Calculated properties

Experimentally, Al2S3 (wurtzite) has a band gap of 4.1 eV (298 K). When the aluminum sulfide Al2S3 (space group R-3, No. 148) is calculated with HSE, the calculated widest gap near the Fermi level is 3.198 eV and the calculated gap between filled and empty levels is 3.198 eV.
When a sheet of Hf2SnS6 is calculated with HSE, the calculated widest gap near the Fermi level is 1.693 eV and the calculated gap between filled and empty levels is 1.693 eV.
Experiment gives LaNbO4 (C2/c) an optical gap of 4.35 eV (from a fit that allows for excitons, at an unstated temperature, by diffuse reflectance, on a powder). When the As_Nb defect in scheelite LaNbO4 (25% As doping) is calculated with vdW-DF-cx, the calculated widest gap near the Fermi level is 4.179 eV and the calculated gap between filled and empty levels is 4.179 eV.
In the lab, undoped CrSi2 (C40, P6222) shows a band gap of 0.35 eV (thermal gap, resistivity and Hall effect). We ran r²SCAN on the Sn_Si defect in hexagonal CrSi2 (1 of 18 replaced) and found that its calculated widest gap near the Fermi level is 0.474 eV and its calculated gap between filled and empty levels is 0.474 eV.
We ran r²SCAN on the S_O defect in francium yttrium oxide FrYO2 (space group P63/mmc, No. 194) (1 of 16 replaced) and found that its calculated widest gap near the Fermi level is 3.079 eV and its calculated gap between filled and empty levels is 3.079 eV.
We ran HSE on the Ag_Zn defect in potassium zinc antimonide K4ZnSb2 (space group R-3m, No. 166) (1 of 4 replaced) (remark: doubtful: differences from other cells or methods may come from unequal k-meshes, smearings or other settings) and found that its calculated widest gap near the Fermi level is 0.916 eV.
We ran sX-LDA on Ca14Mg4SN11 (space group P1, No. 1) (remark: doubtful: the moment doesn't fit the electron count, so bands are partly filled on this k-mesh) and found that its calculated widest gap near the Fermi level is 1.101 eV, its calculated gap between filled and empty levels is 0.000 eV and its largest spin moment on one atom is 0.039 μB.
We ran LDA on the Hg_Al defect in chromium aluminum fluoride CrAlF6 (space group P-31c, No. 163) (1 of 6 replaced) and found that its calculated widest gap near the Fermi level is 1.590 eV and its calculated gap between filled and empty levels is 0.000 eV.
In experiments on In0.5Ga0.5N (alloy, wurtzite, P63mc), the band gap is 1.75 eV (film, 295 K, optical absorption). We ran evGW0@r²SCAN on the In_Ga (q = 0) defect in ordered In0.5Ga0.5N (space group P-4m2, No. 115) (periodic cell with 32 atoms) and found that its calculated widest gap near the Fermi level is 1.016 eV and its calculated gap between filled and empty levels is 1.016 eV.
When the V_Pb (q = 0) defect in mercury lead bromide HgPb2Br4 (space group C2/m, No. 12) (periodic cell with 35 atoms) is calculated with SCAN0, the calculated widest gap near the Fermi level is 3.216 eV and the calculated gap between filled and empty levels is 3.216 eV.
We ran HSE on ordered Sn0.25Ge0.75O2 (space group P2/m, No. 10) and found that its calculated widest gap near the Fermi level is 3.370 eV and its calculated gap between filled and empty levels is 3.370 eV.
When undoped CuAlSe2 (chalcopyrite, I-42d) is measured, the band gap is 2.65 eV (110 K, direct). We ran DD-r²SCANH on In substituting for Cu in chalcopyrite CuAlSe2 (space group I-42d) (10% In) and found that its calculated widest gap near the Fermi level is 1.629 eV and its calculated gap between filled and empty levels is 1.629 eV.
When the Mo_Si defect in sinoite (Si2N2O) (1 of 24 replaced) is calculated with HSE, the calculated widest gap near the Fermi level is 3.058 eV, the calculated gap between filled and empty levels is 3.058 eV and the net spin moment of the cell is 2 μB.
In experiments on undoped Y3Al5O12 (Ia-3d), the band gap is 6.5 eV. We ran HSE06+SOC on the Zr_Y defect in YAG (Y3Al5O12) (1 of 12 replaced) and found that its calculated widest gap near the Fermi level is 4.513 eV, its calculated gap between filled and empty levels is 1.704 eV, its net spin moment of the cell is 1 μB, its largest spin moment on one atom is 0.614 μB and its largest orbital moment on one atom, in size is 0.014 μB.
When the Sb_Bi defect (site 1 of 2) in bismuth vanadium oxide Bi4V2O11 (space group P-1, No. 2) (1 of 8 replaced) is calculated with GGA-PBEsol, the calculated widest gap near the Fermi level is 1.814 eV and the calculated gap between filled and empty levels is 1.814 eV.
We ran HSE on O substituting for F in Li2TiF6 (space group P-31m) (2.78% O) (remark: doubtful) and found that its calculated widest gap near the Fermi level is 3.597 eV.
We ran HSE06+D3(BJ) on Sb4S2SeTe3 (space group P1) and found that its calculated widest gap near the Fermi level is 0.935 eV and its calculated gap between filled and empty levels is 0.935 eV.
We ran LDA on the V_Ba (q = 0) defect in barium calcium zinc selenide BaCaZnSe3 (space group Cmcm, No. 63) (periodic cell with 36 atoms) and found that its calculated widest gap near the Fermi level is 2.089 eV and its calculated gap between filled and empty levels is 0.000 eV.
Experimentally, Cu2ZnSiTe4 (I-42m) has a band gap of 1.47 eV (tetragonal). We ran GGA-PBEsol on stannite Cu2ZnSiTe4 (space group I-42m) and found that its calculated widest gap near the Fermi level is 0.205 eV and its calculated gap between filled and empty levels is 0.205 eV.
We ran PBE0 on ordered Mg0.2Zn0.8S0.6Te0.4 (space group Cm, No. 8) and found that its calculated widest gap near the Fermi level is 1.957 eV and its calculated gap between filled and empty levels is 1.957 eV.
We ran HSE on the As_Se defect in BaAl2S2Se2 (space group Cccm, No. 66) (6.25% As doping) and found that its calculated widest gap near the Fermi level is 2.482 eV, its calculated gap between filled and empty levels is 1.404 eV, its net spin moment of the cell is 1 μB and its largest spin moment on one atom is 0.420 μB.
When the Se_O defect in calcium scandium oxide CaSc2O4 (space group I41/amd, No. 141) (1 of 16 replaced) is calculated with SCAN, the calculated widest gap near the Fermi level is 3.168 eV and the calculated gap between filled and empty levels is 3.168 eV.
As measured, undoped BP (F-43m) has a band gap of 2.0 eV (300 K). We ran LDA on the Li_B defect in wurtzite BP (1 of 24 replaced) and found that its calculated widest gap near the Fermi level is 0.756 eV and its calculated gap between filled and empty levels is 0.000 eV.
Experimentally, undoped CdGeP2 (I-42d) has a band gap of 1.8 eV. We ran LDA on the Si_Cd defect in CdGeP2 chalcopyrite (1 of 10 replaced) and found that its calculated widest gap near the Fermi level is 0.450 eV and its calculated gap between filled and empty levels is 0.000 eV.